DFT results

crystal  symmetry  system  method  remark  result  measured
inverse perovskite LiBaF3  -  8 GPa  GGA-PBEsol  -  average volume per atom 11.4 Å³ per atom  -
BP  P63/mmc  -  GGA-PBEsol  -  B0 167 GPa  BP (F-43m): bulk modulus 175 GPa (polycrystal, 298 K)
Ru3Al  Fm-3m  -  GGA-PBEsol  -  ρ 10.08 g/cm3; mean nearest-neighbour distance 2.604 Å; a 6.014 Å; mean Ru-site bond distance (CN = 8) 2.604 Å  -
W3Cu  Pm-3m, No. 221  -  r²SCAN  -  electron-phonon coupling strength λ 0.439; conduction-electron mean free path at 300 K 7.750 nm  -
HfTaC2  P4/mmm, No. 123  -  PET-OMAD-S (machine-learned potential)  -  average volume per atom 11.5 Å³ per atom  -
β-cristobalite SiO2  I-42d  +2% uniaxial strain along [001]  non-SCC DFTB (tight binding)  -  ΔE vs. the undeformed cell 1.521 meV atom⁻¹; uniaxial stress (tension positive) 1.786 GPa  -
breithauptite (NiSb)  -  15 GPa  GGA-PBEsol  -  mean density of states in a window of roughly ±0.2 eV centred on EF 0.414 states/eV per atom; direction-averaged Drude plasma frequency 6.730 eV; ħω_p,ab 6.941 eV; Drude plasma frequency for light polarized along c 6.286 eV; ρ × λ (directional average) 9.706 10⁻¹⁶ Ω m²; in-plane ρ0 × λ (⊥ c) 9.407 10⁻¹⁶ Ω m²  -
MoCu  P4/mmm  -  LDA  doubtful: it includes the strain energy of another functional's geometry  ΔHf 0.22 eV atom⁻¹  -
In2AlP3  I-4m2, No. 119  -  GFN1-xTB (tight binding)  -  average volume per atom 24.6 Å³ per atom  -
CsInSe2  I4/mcm, No. 140  -  HSE  -  calculated bandgap 2.59 eV  CsInSe2 (phase not stated): band gap 2.81 eV
YAlN2  P3m1, No. 156  ε_biax = -2% in the (0001) plane  GGA-PBEsol  -  a 3.390 Å; unit-cell parameter c 5.551 Å; ρ 4.324 g/cm3; mean nearest-neighbour distance 1.970 Å; minimum distance from Y to its nearest neighbors 2.132 Å; longest Y–neighbour distance in the first coordination sphere 2.325 Å  -
rutile SnO2  P42/mnm  -  LAK  -  average volume per atom 12.2 Å³ per atom  volume 11.97 Å³/atom (diffraction)
anatase TiO2  I41/amd  -  r²SCAN  -  calculated direct band gap 2.876 eV  smallest direct gap 3.5 eV (anatase)
C15 HfZn2  -  -  GGA-PBEsol  -  average volume per atom 15.8 Å³ per atom  volume 16.34 Å³/atom (diffraction)
CaCu2Si2  I4/mmm  -  GGA-PBEsol  without LO-TO splitting  highest phonon wavenumber at q = 0 (without LO–TO splitting) 406 cm-1  -
ordered NaI0.75Cl0.25  Pm-3m, No. 221  -  GGA-PBE  -  B0 17 GPa  -
YScN2  P3m1, No. 156  -  MACE-MPA-0 (machine-learned potential)  doubtful  average volume per atom 15.4 Å³ per atom  -
6H-SiC  -  under uniaxial strain of +1.6% in the [0001] direction  MEAM (force field)  -  ΔE vs. the undeformed cell 3.922 meV atom⁻¹; uniaxial stress (tension positive) 7.491 GPa  -
AgPt  P4/mmm  -  GGA-PBEsol  doubtful  mean density of states in a window of roughly ±0.4 eV centred on EF 0.664 states/eV per atom; Hill shear modulus 50.74 GPa; VRH Poisson's ratio 0.378; longitudinal sound velocity vl (polycrystalline) 4.018 km/s; S-wave velocity of the polycrystalline material 1.780 km/s; elastic-constant Debye temperature TD 238.8 K  -
TaTiC2  P4/mmm  -  GGA-PBEsol  -  ρ 10.02 g/cm3; mean nearest-neighbour distance 2.183 Å; a 3.099 Å; unit-cell parameter c 4.366 Å; mean Ti-site bond distance (CN = 6) 2.188 Å  -
Ti2CuAl  P4/mmm  -  GGA-PBEsol  without LO-TO splitting  highest phonon wavenumber at q = 0 (without LO–TO splitting) 318 cm-1  -
B2NP  Cm, No. 8  -  PBE+D3(BJ)  -  B0 191 GPa  -
hcp Ru  P63/mmc  at 9 GPa  r²SCAN  -  average volume per atom 13.2 Å³ per atom  Ru (P63/mmc) at ambient pressure: volume 13.55 Å³/atom (diffraction)
NaLuS2  C2/m, No. 12  -  GGA-PBEsol  -  B0 52 GPa  -
K4CdP2  R-3m  -  LAK  -  ΔHf -0.49 eV atom⁻¹  -
zinc-blende CdTe  F-43m, No. 216  ε_biax = +0.5% in the (001) plane  GGA-PBEsol  -  directionally averaged hole effective mass (harmonic mean) 0.129 mₑ; Hill shear modulus 14.12 GPa; modulus of elasticity (Hill average) 38.02 GPa; ΔE vs. the undeformed cell 0.198 meV atom⁻¹; direction-averaged in-plane stress σip (positive for tension) 0.196 GPa  unstrained CdTe (F-43m): hole mass 0.72 mₑ (of the heavy hole), shear modulus 14.2 GPa, Young's modulus 36.5 GPa (polycrystal, 298 K, hot-pressed Irtran)
SrMg2Bi2  P-3m1, No. 164  -  GW (G0W0@LDA)  -  calculated bandgap 1.07 eV  -
cubic BAs  F-43m  -  GGA-PBE  -  calculated direct band gap 3.246 eV  smallest direct gap 4.12 eV (298 K, ellipsometry)
HfNbC2  P4/mmm  -  PET-OMAD-S (machine-learned potential)  -  B0 254 GPa  -
zinc-blende Si0.5Ge0.5  -  1.5 GPa  LDA  -  calculated direct band gap 2.326 eV  -
LiScS2  R-3m  -  PET-OMat-S (machine-learned potential)  -  average volume per atom 18.0 Å³ per atom  -
AlGa2N2P  I-4m2  -  SevenNet-0 (machine-learned potential)  -  ΔHf -0.51 eV atom⁻¹  -